When Sm<sub>3</sub>Co<sub>6</sub>Sn<sub>5</sub> [Immm, #71] is calculated with DFT-r2SCAN (remark: 4f levels left out), the theoretical E<sub>g</sub> is 0.00 eV.
We ran DFT-HSE06 on CuCd<sub>2</sub>GaTe<sub>4</sub> [I-42m, #121] and found that its theoretical E<sub>g</sub> is 1.32 eV.
We ran r²SCAN+U+rVV10 on TiGeO<sub>3</sub> [R-3, #148] and found that its theoretical E<sub>g</sub> is 1.27 eV.
We ran r²SCAN+rVV10 on NbNiP [Pnma] and found that its theoretical E<sub>g</sub> is 0.00 eV.
When ZnSc<sub>2</sub>S<sub>4</sub> [Fd-3m, #227] is calculated with DFT-HSE06, the theoretical E<sub>g</sub> is 1.57 eV. In experiments on it, the optical gap is 2.1 eV (at 300 K, by optical measurement).
When CsTmS2 [R-3m] is calculated with DFT-HSE06 (remark: 4f levels left out), the theoretical E<sub>g</sub> is 3.02 eV.
When CdSnP<sub>2</sub> chalcopyrite is calculated with DD-r²SCANH with spin-orbit coupling, the theoretical E<sub>g</sub> is 1.20 eV. When it is measured, the band gap is 1.17 eV (chalcopyrite, direct, lowest interband transition A).
We ran r²SCANh on Al<sub>2</sub>SnO<sub>5</sub> [Cmcm, #63] and found that its theoretical E<sub>g</sub> is 5.03 eV.
We ran DFT-HSE06 on α-LiNH<sub>2</sub> and found that its theoretical E<sub>g</sub> is 4.94 eV.
When berlinite AlPO4 [P3121] is calculated with DFT-HSE06, the theoretical E<sub>g</sub> is 7.63 eV. Experiment gives AlPO4 (phase not stated) an optical gap of 8.1 eV.
When orthorhombic PrScO<sub>3</sub> is calculated with DFT-HSE06 (remark: 4f levels left out), the theoretical E<sub>g</sub> is 6.10 eV. Experimentally, it has a band gap of 4.74 eV.
When La<sub>3</sub>AlS<sub>6</sub> [Cmc2<sub>1</sub>, #36] is calculated with r²SCAN+rVV10, the theoretical E<sub>g</sub> is 2.51 eV.